Crystal  Space group  System  Theory  Remark  Result  experiment
HfZr₂SiO₈  Amm2  fixed HfZr₂TiO₈ cell  r²SCAN  doubtful  hole effective mass mh* harmonically averaged over directions 2.911 mₑ  -
Hg₃Bi₂S₂Cl₈  C2/m  -  r²SCAN+D3(BJ)  -  theoretical direct gap Eg,dir 3.478 eV  optical gap = 3.26 eV (at an unstated temperature, by optical measurement)
NiRh₂Al₅  Pmm2  -  GGA-PBE  doubtful: it includes the strain energy of another functional's geometry  formation enthalpy -0.57 eV per atom  -
MgCu2-type ZrZn₂  -  -  GGA-PBE  -  near-Fermi-level density of states (DOS, window half-width ≈ 0.2 eV) 1.278 states/eV per atom  -
FeSi-type RuSi  P213  -  GGA-PBE  -  theoretical electronic band gap 0.25 eV  band gap = 0.26 eV (electrical transport)
CrPt₂B₃  Amm2  fixed CrNi₂B₃ cell  GGA-PBEsol  -  near-Fermi-level density of states (DOS, window half-width ≈ 0.4 eV) 0.450 states/eV per atom  -
YGa₃N₄  Pmmm  -  PET-OMat-S (machine-learned potential)  -  formation enthalpy -0.37 eV per atom  -
NbZrCrN₃  I4mm  biaxial ε∥ = +1%, (001) plane  GGA-PBE  -  near-Fermi-level density of states (DOS, window half-width ≈ 0.4 eV) 0.408 states/eV per atom; E_strain 3.456 meV atom⁻¹; mean in-plane normal stress in the tension-positive convention 5.092 GPa  -
ZrSnS₄  I4̄  -  GGA-PBEsol  -  theoretical electronic band gap 1.34 eV  -
YVO₂Se₂  P4̄m2  1.5 GPa  GGA-PBE  -  near-Fermi-level density of states (DOS, window half-width ≈ 0.2 eV) 0.787 states/eV per atom  -
Zn₃SSe₂  P4/nmm  -  LDA  -  formation enthalpy -0.51 eV per atom  -
Li₂ZnV₃O₈  P31c  -  PBE+U  -  volume 10.6 Å^3/atom  -
silicon diselenide (SiSe₂)  P6₂22  -  PET-OMAD-S+D3(BJ) (machine-learned potential)  -  volume 30.1 Å^3/atom  SiSe2 (Ibam): volume = 28.28 Å³/atom (diffraction)
Ta₃VSe₁₀  Pm  5 GPa  GGA-PBEsol  -  near-Fermi-level density of states (DOS, window half-width ≈ 0.4 eV) 0.442 states/eV per atom  -
gallium vanadate (GaVO₄)  Cmmm  -  LDA  -  conduction-band effective mass 0.70 mₑ  -
GaB₃N₃P  P3m1  -  r²SCAN+rVV10  doubtful  conduction-band effective mass 0.43 mₑ  -
WC-type NbN  P-6m2  at 6 GPa  GGA-PBEsol  doubtful  Drude ħω_p (ab-plane component) 1.862 eV; ωp ∥ c 1.490 eV  NbN (Fm-3m): plasma energy = 10.6 eV (film, ellipsometry), plasma energy = 7.17 eV (film, 295 K, Drude-Lorentz fit to published optical spectra)
Ca₂LaCP  P4mm  biaxial ε∥ = +1.5%, (001) plane  WC  -  near-Fermi-level density of states (DOS, window half-width ≈ 0.2 eV) 0.116 states/eV per atom  -
titanium dioxide (TiO₂)  Fm3̄m  fixed ZrO₂ cell  MS2  -  theoretical electronic band gap 1.43 eV  unstrained TiO2 (anatase, I41/amd): band gap = 3.14 eV (powder, single-beam photoacoustic spectroscopy)
ordered GaP₀.₅As₀.₅  Cm  -  GGA-PBE  -  lattice parameter a 13.18 angstrom; lattice parameter b 3.977 angstrom; c-axis lattice parameter 6.889 angstrom; ρ 4.582 g/cc; average nearest-neighbor distance ⟨dNN⟩ 2.410 angstrom; β (conventional cell) 100.0 deg  -
SnZnO₂  P2₁/m  -  r²SCAN+D3(BJ)  -  conduction-band effective mass 0.38 mₑ  -
NaCuH2S2  Pccm  -1% biaxial strain in the (010) plane  GGA-PBE  -  volume 17.0 Å^3/atom  -
Cs₅Ag₃  P3m1  -  PET-OMat-S (machine-learned potential)  without LO-TO splitting  top zone-centre optical mode 82 cm^-1  -
CdZn5S3Se3  Cm  -1.5% biaxial strain in the (100) plane  LDA  -  maximum distance from Se to its first-shell neighbors 2.544 angstrom; out-of-plane strain normal to (100) 1.036 %  -
BaSnTi₂O₆  Amm2  -  SevenNet-l3i5+D3(BJ) (machine-learned potential)  -  lowest optical-branch frequency at the BZ center (negative for an imaginary mode) 24.40 cm^-1  -
PtNiGeSi  Pm  -  GGA-PBE  -  near-Fermi-level density of states (DOS, window half-width ≈ 0.2 eV) 0.362 states/eV per atom  -
Ge₂Si  Imma  -  HSE06@PBE  -  theoretical electronic band gap 0.98 eV  -
barium magnesium niobate (Ba₃MgNb₂O₉)  P3̄m1  -  revPBE  -  theoretical direct gap Eg,dir 2.935 eV  -
alpha-PbO2-type tin dioxide  Pbcn  -  GGA-PBEsol  doubtful  hole effective mass mh* harmonically averaged over directions 2.208 mₑ  -
dipotassium disulfide (KS)  P6̄2m  -  GGA-PBEsol  -  lowest optical-branch frequency at the BZ center (negative for an imaginary mode) 81.54 cm^-1; mean electronic dielectric constant ε∞ 3.231; polarization-averaged long-wavelength refractive index 1.798  -
ordered LiTa₀.₅Nb₀.₅O₃  R3̄  -  r²SCAN+rVV10  -  hole effective mass mh* harmonically averaged over directions 1.676 mₑ  -
Sc2InAl2N5  Immm  at 6 GPa  r²SCAN+rVV10  -  theoretical electronic band gap 1.79 eV  -